## InAlAsSb (Pmm2)
PBEsol results
density: 4.930 g/cm^3
average nearest-neighbor distance: 2.584 angstrom
lattice parameter a: 4.297 angstrom
unit-cell parameter b: 4.341 angstrom
unit cell dimension c: 6.112 angstrom
average As-site bond length (4 nearest neighbors): 2.585 angstrom

## Cu<sub>3</sub>ScSe<sub>3</sub> (R-3)
PBEsol results
atomic volume: 18 A^3/atom

## In<sub>2</sub>GeSiO<sub>7</sub> (Cm), +3.6% (001) biaxial strain, out-of-plane dimension fixed
PBE results
electron effective mass: 0.25 m₀

## TiCrO2Br2 (Pmm2)
LDA results
density of states within about 0.2 eV of the Fermi energy: 0.678 states/eV per atom
DOS spin polarization near E<sub>F</sub>: 95.61 %
max. atomic spin moment m<sub>s</sub>: 3.140 Bohr magnetons

## HfTiS4 (P-3m1), -2% biaxial strain in the (0001) plane
HSE06 results
theoretical E<sub>gap</sub>: 0.9 eV

## Li<sub>5</sub>SbO<sub>5</sub> (C2/m)
PBE results
electron effective mass: 0.52 m₀

## ScGaO<sub>3</sub> (Cm)
BLYP results
theoretical E<sub>gap</sub>: 3.0 eV

## NiK<sub>2</sub>O<sub>2</sub> (I4/mmm), (001) plane strained biaxially by -1.2%
PBEsol results
remark: without LO-TO splitting
highest-frequency Γ mode without LO–TO splitting: 828 cm-1

## BN (P-6m2)
rev-vdW-DF2 results
theoretical minimum direct energy gap: 4.409 eV
observed: BN (hexagonal (layered), P63/mmc): smallest direct gap 6.42 eV (film, 300 K, photocurrent excitation spectroscopy)

## GeBiSbSe<sub>4</sub>, sheet
PBEsol results
remark: doubtful
work function Φ: 5.6 eV

## pre-perovskite TiPbO<sub>3</sub>, uniaxially strained by +2% along [001]
LDA results
theoretical minimum direct energy gap: 2.217 eV

## AuNa<sub>2</sub> (I4/mcm)
MACE-MPA-0 (machine-learned potential) results
minimum optical phonon frequency ω<sub>min</sub> at the Γ point (imaginary modes negative): 54.56 cm-1

## PbCdSe2 (P3m1)
PBE results
atomic volume: 35 A^3/atom

## CdNa<sub>2</sub>Se<sub>2</sub>O<sub>6</sub> (R-3m)
MACE-MPA-0 (machine-learned potential) results
remark: without LO-TO splitting
highest-frequency Γ mode without LO–TO splitting: 782 cm-1

## TaGe (P6<sub>3</sub>/mmc)
PBE results
atomic volume: 22 A^3/atom

## TiNbCu4 (F-43m), +3% biaxial strain in the (001) plane, other dimensions held
LDA results
density of states within about 0.2 eV of the Fermi energy: 1.778 states/eV per atom
strain energy: 25.93 meV per atom
mean in-plane stress (negative in compression): 10.26 GPa